First-principles data

optB88-vdW gives the (100) Nb<sub>8</sub>Mn surface (I4/mmm, tetragonal) (4.8-Å-thick slab) a density of states within about 0.2 eV of the Fermi level of 1.192 states/eV per atom.
BEEF-vdW predicts that In<sub>Al</sub> (site 2 of 3) in La<sub>2</sub>Au<sub>3</sub>AgAl<sub>4</sub> (C222, orthorhombic) (sublattice concentration 1/12) (remark: doubtful: it includes the strain energy of another functional's geometry) has a substitution energy of 0.54 eV.
PBEsol+SOC gives Pd<sub>Cu</sub> in ordered CuBS<sub>1.5</sub>Se<sub>0.5</sub> (C2, monoclinic) (sublattice concentration 1/8) (remark: doubtful) a net spin moment of the cell of 0.394 μB, a largest spin moment on one atom of 0.132 μB and a largest orbital moment on one atom, in size of 0.017 μB.
DFT (PBEsol) predicts that the (010) surface of Pd4CuSn (C2/m) (8.6 Å film) has a surface energy of 1.71 J/m2.
DFT (LDA) predicts that MgIrO<sub>4</sub> (P2<sub>1</sub>/c, monoclinic) (remark: doubtful: it includes the strain energy of another functional's geometry) has an energy of formation of -1.72 eV/atom.
As measured, bulk Sb2SeTe2 (alloy, R-3m) has a band gap of 0.42 eV (98 K, FTIR). r2SCAN+D3(BJ) predicts that an isolated sheet of Sb<sub>2</sub>SeTe<sub>2</sub> (P2/m, monoclinic) (number of layers: 2) has a calculated band gap of 0.56 eV.
hybrid DFT (HSE06) gives a neutral P vacancy (site 3 of 5) in Mo8P5 (Pm) (26-atom cell) a density of states within about 0.4 eV of the Fermi level of 0.485 states/eV per atom.
HLE17 gives Ca<sub>La</sub> in Ba<sub>2</sub>LaTaO<sub>6</sub> (R-3, rhombohedral) (sublattice concentration 1/4) a net spin moment of the cell of 1 μB and a largest spin moment on one atom of 0.097 μB.
AM05 predicts that neutral Vac<sub>Na</sub> in NaMnCl<sub>3</sub> (R-3, rhombohedral) (relative to the pure elements, supercell of 30 atoms) (remark: doubtful: it includes the strain energy of another functional's geometry) has a defect formation energy of 3.23 eV.
PET-OMat-S (machine-learned potential) predicts that the (100) CaMg<sub>5</sub>Ag<sub>2</sub> surface (Immm, orthorhombic) (9.0-Å-thick slab) has a surface energy of 0.67 J/m2.
DFT (PBEsol) gives Tl<sub>Zn</sub> in ZnN<sub>6</sub> (C2, monoclinic) (sublattice concentration 1/4) a net spin moment of the cell of 0.994 μB and a largest spin moment on one atom of 0.168 μB.
r2SCAN+D3(BJ) gives a neutral vanadium self-interstitial in Mo<sub>3</sub>VS<sub>6</sub>Se<sub>2</sub> (Cm, monoclinic) (relative to the pure elements, supercell of 24 atoms) (remark: doubtful: the cells may differ in a second way, such as a distortion that only some of them made, so their differences needn't come from the stated change) a defect formation energy of -1.34 eV.